Calculated properties

crystal	symmetry	case	functional	remark	result	experimental value
rhombohedral GaLu3O6	R3	-	MACE-MPA-0 (machine-learned potential)	without LO-TO splitting	top optical phonon 600 cm-1	-
monoclinic FeCoW2O8	P2	+3% (001) biaxial strain	PBE	-	lattice constant a 4.841 Å; lattice constant b 5.909 Å; lattice constant c 4.865 Å; density 7.284 g/cm³; mean distance to the nearest neighbour 1.903 Å; shortest distance from Co to its first shell of neighbours 2.066 Å	-
monoclinic AlTaO4	C2/c	-	HSE06@PBE	-	calculated smallest direct gap 5.330 eV	-
orthorhombic IrAg	Cmmm	-	PBEsol	-	lattice constant a 2.726 Å; lattice constant b 4.669 Å; lattice constant c 4.824 Å; density 16.23 g/cm³; mean distance to the nearest neighbour 2.703 Å	-
CsSnI2Br perovskite	P4/mmm	uniaxial strain ∥ [100]: +1%	PBEsol	-	lattice constant c 5.746 Å; density 4.389 g/cm³; mean distance to the nearest neighbour 3.234 Å; shortest distance from I to its first shell of neighbours 3.088 Å; longest distance from I to its first shell of neighbours 3.121 Å; mean transverse strain -0.098 %	-
rock salt NbC	Fm-3m	-	PBE	-	volume 11.2 Å³/atom	volume 11.16 Å³/atom (diffraction)
tetragonal RbCuTe	P4/nmm	+1% (001) biaxial strain	PBE	-	energy relative to the unstrained cell 0.702 meV/atom; mean in-plane stress, positive in tension 0.401 GPa	-
B2 MgAg	Pm-3m	+1.5% biaxial strain in the (001) plane	PBE	-	calculated band gap 0.00 eV	unstrained MgAg (Pm-3m): band gap 0 eV (metallic, no gap)
HgBr2	-	two-dimensional crystal	PBEsol	doubtful	hole mass (harmonic mean over directions) 1.057 m_e	-
monoclinic Mo3Ti4N7	C2/m	-	PET-OMAD-S (machine-learned potential)	-	bulk modulus 279 GPa	-
tetragonal NaMnP	P4/nmm	-1% (100) biaxial strain	SevenNet-0 (machine-learned potential)	-	energy relative to the unstrained cell 0.865 meV/atom; mean in-plane stress, positive in tension -0.840 GPa	-
Ta2NbC3	I4/mmm	+4.5% shear strain between [100] and [001]	PW91	-	density of states within about 0.2 eV of the Fermi level 0.288 states/eV per atom	-
orthorhombic AuCuSn2	Imm2	-	PBEsol	-	volume 20.5 Å³/atom	-
monoclinic ordered Ga1.5Al0.5O3	Cm	+1% (001) biaxial strain	PET-MAD-S 1.6 (machine-learned potential)	-	volume 10.3 Å³/atom	-
NbW3	Cmmm	-	revTPSS	-	density of states within about 0.2 eV of the Fermi level 0.402 states/eV per atom	-
orthorhombic ZrNbIr2	Amm2	-	PET-OMat-S (machine-learned potential)	-	lowest optical phonon at the zone centre (negative if imaginary) 89.39 cm⁻¹	-
tetragonal CsO2	I4/mmm	-3.6% (001) biaxial strain	PET-OMAD-S (machine-learned potential)	-	energy relative to the unstrained cell 12.30 meV/atom; mean in-plane stress, positive in tension -2.769 GPa	-
TaTi2VO8	Cm	-	r²SCAN+rVV10	-	net moment 0.17 μB/atom	-
GaN	-	two-dimensional crystal	r2SCAN	-	ionization energy 5.54 eV	-
hexagonal ZnSe	-	+1% (0001) biaxial strain	PET-MAD-S 1.6 (machine-learned potential)	-	volume 23.1 Å³/atom	unstrained ZnSe (P63mc): volume 22.39 Å³/atom (diffraction)
rhombohedral PbSn	R-3m	+3% (10-10) biaxial strain	r2SCAN	-	volume 29.9 Å³/atom	-
orthorhombic CdSnO3	-	uniaxial strain ∥ [010]: +2.25%	mBJ	-	hole mass (harmonic mean over directions) 2.424 m_e	-
Mg2CdZn3O6	Pmmm	+1.6% biaxial strain in the (001) plane, other dimensions held	PBEsol	-	calculated band gap 0.71 eV	-
triclinic Li3CoB3O7	P-1	-	PBE+U	-	net moment 0.00 μB/atom	-